Computed values

r2SCAN+U gives MgCoMnF6 (P42nm) a calculated min. direct gap of 3.44 eV.

HSE06 gives vaterite-type TbBO3 (C2/c) (remark: 4f levels left out) a calculated min. direct gap of 7.16 eV.

HSE06 predicts that tetragonal perovskite TiSnO3 (P4mm) has a calculated min. direct gap of 3.32 eV and a bandgap calculated with spin–orbit coupling (SOC) of 2.13 eV. As measured, TiSnO3 (R-3) has a band gap of 1.82 eV (powder, diffuse reflectance).

HSE06 gives Y3ONS2 (R3m) a calculated min. direct gap of 2.44 eV, a theoretical density of 4.54 g/cc and a decomposition energy (negative if stable) of 59 meV/atom.

HSE06 predicts that Mg2Mn2Al4Mo3O16 (P63mc) has a calculated min. direct gap of 2.00 eV, a bandgap calculated with spin–orbit coupling (SOC) of 1.95 eV, a theoretical density of 4.81 g/cc and a decomposition energy (negative if stable) of 49 meV/atom.

r2SCAN+U+rVV10 predicts that CuMg4O5 (C2/m) has a calculated min. direct gap of 1.48 eV.

HSE06+D3 predicts that NaO2 (C2/c) has a calculated min. direct gap of 2.53 eV, a theoretical density of 2.37 g/cc and a decomposition energy (negative if stable) of 11 meV/atom. In the lab, NaO2 (cubic, Fm-3m) shows a density of 2.2 g/cm³ (298 K).

HSE06 predicts that Na3In2Hf4N8F (P3m1) has a calculated min. direct gap of 2.99 eV, a theoretical density of 8.39 g/cc and a decomposition energy (negative if stable) of 73 meV/atom.

HSE06 gives GaAl2As3 (Cmc21) a calculated min. direct gap of 2.14 eV, a bandgap calculated with spin–orbit coupling (SOC) of 1.90 eV, a theoretical density of 4.20 g/cc and a decomposition energy (negative if stable) of 10 meV/atom.

HSE06 gives Sr(BrO3)2 (P21) a calculated min. direct gap of 5.32 eV.

HSE06 predicts that CsZnAlAs2 (I-4m2) has a calculated min. direct gap of 1.23 eV.

HSE06 predicts that BeSiN2 (P-4m2) has a calculated min. direct gap of 4.92 eV.

HSE06+D3 gives GaPHI (P3m1) a calculated min. direct gap of 1.48 eV, a bandgap calculated with spin–orbit coupling (SOC) of 1.12 eV, a theoretical density of 4.30 g/cc and a decomposition energy (negative if stable) of 48 meV/atom.

HSE06 predicts that BeBPS (R3m) has a calculated min. direct gap of 3.98 eV, a theoretical density of 2.66 g/cc and a decomposition energy (negative if stable) of 168 meV/atom.

HSE06 predicts that CsAlTiO4 (Pna21) has a calculated min. direct gap of 6.37 eV.

r2SCANh gives Zn3ZrTi2N6 (Cmc21) a calculated min. direct gap of 2.63 eV, a bandgap calculated with spin–orbit coupling (SOC) of 2.27 eV, a theoretical density of 5.80 g/cc and a decomposition energy (negative if stable) of 46 meV/atom.

HSE06 predicts that LiCuSn2Te2Se (P63mc) has a calculated min. direct gap of 1.02 eV and a theoretical density of 5.99 g/cc.

HSE06 predicts that Sr2AlTaO6 (R-3m) has a calculated min. direct gap of 4.17 eV, a bandgap calculated with spin–orbit coupling (SOC) of 4.08 eV, a theoretical density of 6.69 g/cc and a decomposition energy (negative if stable) of 34 meV/atom.

HSE06 gives GeBO3 (R-3) a calculated min. direct gap of 5.42 eV, a bandgap calculated with spin–orbit coupling (SOC) of 4.88 eV, a theoretical density of 4.39 g/cc and a decomposition energy (negative if stable) of 140 meV/atom.

HSE06 predicts that Ag2MgSiSe4 (I-4) has a calculated min. direct gap of 2.27 eV.

HSE06 gives rhombohedral GeTe a calculated min. direct gap of 1.06 eV and a theoretical density of 6.00 g/cc. As measured, it has a density of 6.2 g/cm³.

HSE06 predicts that Ba2VN3 (Cmce) has a calculated min. direct gap of 2.40 eV.

HSE06 predicts that columbite-type SnO2 has a calculated min. direct gap of 3.13 eV. Measurements on SnO2 (Pbcn) find a band gap of 3.74 eV (film, optical transmission).

HSE06+D3 gives NaBiTeSe (R3m) a calculated min. direct gap of 1.95 eV, a theoretical density of 6.61 g/cc and a decomposition energy (negative if stable) of 5 meV/atom.